trigonal Pb₂Sn₄Se₅Te [P3m1] | r2SCAN | computed band gap: 0.30 eV
tetragonal Nb₂Zn [I4/mcm] | HSE06 | computed band gap: 0.00 eV
tetragonal K₂SrSnS₄ [I-42m], biaxially strained by -3% in the (001) plane | DD-PBE0 | computed band gap: 4.00 eV
greenockite (CdS) | M06 | computed band gap: 2.67 eV; vs measured: band gap 2.42 eV (bulk)
BaAl3Si [I4mm] | TM | computed band gap: 0.00 eV
tetragonal Ni₃Ga [I4/mmm] | HISS | computed band gap: 0.00 eV; vs measured: Ni3Ga (Cu3Au type, Pm-3m): band gap 0 eV (a metal, no gap)
trigonal Ba₃SrNb₂O₉ [P-3m1], +2.4% biaxial strain in (0001), no Poisson relaxation | GLLB-SC | computed band gap: 5.37 eV
orthorhombic WHfO₄ [Imm2] | r2SCAN | computed band gap: 0.00 eV
monoclinic MgRuO₄F [C2/m] | HSE06 (remark: doubtful) | computed band gap: 1.31 eV
rhombohedral Mg₂Zn₃S₃Te₂ [R3m], in the Cd₂Zn₃S₃Te₂ lattice | revPBE0 | computed band gap: 1.94 eV
monoclinic Sn₂Ge₂Se₃Te [Pm] | DD-RSH-CAM | computed band gap: 0.77 eV
CuIn2AsSe2 [I-4m2], -3% biaxial strain in the (001) plane | HSE06 | computed band gap: 0.60 eV
Ni3In [P63/mmc] | WC | computed band gap: 0.00 eV; vs measured: band gap 0 eV (a metal, no gap)
monoclinic CuSe₂O₅ [C2/c] | HSE06+D3(BJ) (remark: not the ground state) | computed band gap: 3.03 eV
monoclinic ScSeF [C2/m], biaxially strained by +2.25% in the (001) plane | HSE06+D3 | computed band gap: 2.81 eV
triclinic SbBr₃ [P-1], under 2 GPa pressure | evGW0@r2SCAN | computed band gap: 3.11 eV
tetragonal Li₅PS [P4/mmm], +0.8% uniaxial deformation along [001] | LDA | computed band gap: 1.30 eV
orthorhombic PbGe₃Si [Imm2] | r2SCAN+rVV10 | computed band gap: 0.00 eV
hexagonal BN [P-6m2] | rev-vdW-DF2 | computed band gap: 4.29 eV; vs measured: optical gap 6.04 eV (deep-UV cryogenic micro-photoluminescence of the exciton)
TaWGe2Si2 [Cmmm] | HSE06 | computed band gap: 0.00 eV
orthorhombic Ga₂Al₂PAs₃ [Fmm2], +1.5% biaxial strain in (001), no Poisson relaxation | r2SCAN+D4 | computed band gap: 1.54 eV
AuPbBi [P3m1] | v2-sregTM | computed band gap: 0.00 eV
CuGaSiSe4 [I-4] | r2SCAN | computed band gap: 1.88 eV
orthorhombic VTaP₂ [Pmc2₁] | LDA | computed band gap: 0.00 eV
tetragonal RuPt₂Zn [I-4m2] | HSE03 | computed band gap: 0.00 eV
La2Ti4PdRh3 [Amm2] | HSE06 | computed band gap: 0.00 eV
hexagonal SrRh₃Ga₂ [P6/mmm] | HSE06 | computed band gap: 0.00 eV
wurtzite BeS, under 4.5 GPa pressure | SCAN+rVV10 | computed band gap: 3.86 eV; vs measured: BeS (F-43m) at ambient pressure: band gap 5.5 eV
orthorhombic HfTa₃C₄ [Cmmm] | r2SCAN-L | computed band gap: 0.00 eV
CsScS2 [R-3m] | evGW0@r2SCAN | computed band gap: 3.48 eV
HfSn2PtS8 [C2/m], +3% biaxial strain in the (100) plane, other dimensions held | PBEsol | computed band gap: 0.62 eV
orthorhombic Ta₂NbWRu₂ [Cmmm], +3% axial strain along [001] at fixed cross-section | HSE06 | computed band gap: 0.00 eV